Crystal; Symmetry; System; Theory; Remark; Result; experimental value
In₂B₂N₂SbAs; Cm, No. 8; -; r²SCAN; -; lowest optical phonon at the zone centre (negative if imaginary) 77.68 cm⁻¹; -
ordered AlAs₀.₆Sb₀.₄; Imm2, No. 44; -; GGA-PBEsol; -; electron effective mass 0.33 m_e; -
CaPtAgGe₂; I4̄m2, No. 119; -; SevenNet-0 (machine-learned potential); -; formation energy -0.53 eV/atom; -
RuIr; P4/mmm, No. 123; -; LDA; -; elastic Debye temperature 517.3 K; -
BaCdAl; I4/mmm; -; r²SCAN+SOC; -; formation energy -0.25 eV/atom; -
RhNiCu₂; Fm3̄m, No. 225; -; GGA-PBEsol; -; formation energy 0.16 eV/atom; -
vacancy-ordered double perovskite Rb2SnCl6; Fm-3m; -; HSE06+BSE; -; "binding energy of the lowest direct exciton 1.319 eV; energy of the lowest bright exciton 3.191 eV"; -
NbVPt8; Cmmm; -; SCAN+rVV10; -; formation energy -0.44 eV/atom; -
WV₂C₂; R3̄m, No. 166; -; r²SCAN; -; volume 10.7 Å³/atom; -
ordered ScP₀.₂₅As₀.₇₅; Cmmm, No. 65; -; HSE06; -; density of states within about 0.2 eV of the Fermi level 0.080 states/eV per atom; -
ordered Ga₀.₅Al₀.₅P₀.₇₅Sb₀.₂₅; R3m, No. 160; +2.25% shear strain between [0001] and [1-100]; RS-DDH; -; calculated smallest direct gap 0.748 eV; -
ordered Zr₀.₅Ti₀.₅SiO₄; Immm, No. 71; -; WC; -; volume 9.8 Å³/atom; -
ScCo2Sn; Fm-3m; at 20 GPa; HISS; -; magnetic moment 0.68 μB/atom; ScCo2Sn (Fm-3m) at ambient pressure: saturation moment per atom = 0.255 μB (at 4.2 or 5 K)
Fe₂RhAu; C2/m, No. 12; -; GGA-PBEsol; -; volume 13.5 Å³/atom; -
Al₃BP₃Sb; P3m1, No. 156; at 2 GPa; r²SCAN; -; lowest optical phonon at the zone centre (negative if imaginary) 48.13 cm⁻¹; -
CBrN; Pmmn, No. 59; -; LDA; doubtful: it relaxed to a cell whose proportions differ from the given one's by over 8%; lowest optical phonon at the zone centre (negative if imaginary) 72.52 cm⁻¹; -
LiHf₂N₃; P3̄m1, No. 164; -; GW (G0W0@PBE); -; calculated band gap 2.69 eV; -
Hf₂RuCu; Fm3̄m, No. 225; -; LDA; -; formation energy -0.38 eV/atom; -
SrCaSnO₄; Pmc2₁, No. 26; -; r²SCAN+D3(BJ)-ATM; -; static dielectric constant 11.6; -
ordered AgZnAl₀.₅Ga₀.₅Te₃; P1, No. 1; at 1.5 GPa; PET-MAD-S 1.6 (machine-learned potential); without LO-TO splitting; highest zone-center phonon 325 cm-1; -
AgIr7; P4/mmm; -; OFR2; -; volume 14.5 Å³/atom; -
ordered BeS₀.₅Se₀.₅; P4̄m2, No. 115; at 1.5 GPa; GGA-PBEsol; without LO-TO splitting; highest zone-center phonon 644 cm-1; -
GaBNAs; P6̄m2, No. 187; -; rev-vdW-DF2; -; lowest optical phonon at the zone centre (negative if imaginary) 29.72 cm⁻¹; -
HfWGaC; P3̄m1, No. 164; -; r²SCAN; -; resistivity at 300 K 42.4 μΩ cm; -
ordered IrSi₀.₅Ge₁.₅; Pm, No. 6; -; PET-OMat-S (machine-learned potential); -; formation energy -0.29 eV/atom; -
PbSi₅; Imm2, No. 44; -; GGA-PBEsol; -; formation energy 0.18 eV/atom; -
AgCu; Pm3̄m, No. 221; -; HSE06; doubtful; mean Fermi velocity 14.77 10⁵ m/s; -
MgAlInSe₄; Imma, No. 74; -; DD-RSH-CAM; -; calculated band gap 2.19 eV; -
Ca2ScBiO6; R-3; -; r²SCAN; -; "elastic constant C13 77.77 GPa; elastic constant C33 155.1 GPa; elastic constant C44 70.75 GPa; Poisson's ratio (Hill average) 0.272; longitudinal speed of sound in a polycrystal 6.424 km/s; transverse speed of sound in a polycrystal 3.598 km/s"; -
FeSi-type RuGe; -; +2% uniaxial strain along [111], other dimensions held; BEEF-vdW; doubtful: the gap is so narrow that the bands may be crossed or inverted; calculated band gap 0.10 eV; unstrained RuGe (B20 cubic, P213): band gap = 0.15 eV (ceramic, electrical resistivity)
Rb2Na2HgAs2; R-3m; -; HSE06; -; calculated smallest direct gap 1.173 eV; -
Sr₂Zn₃Al; P6̄m2, No. 187; -; GGA-PBEsol; without LO-TO splitting; highest zone-center phonon 245 cm-1; -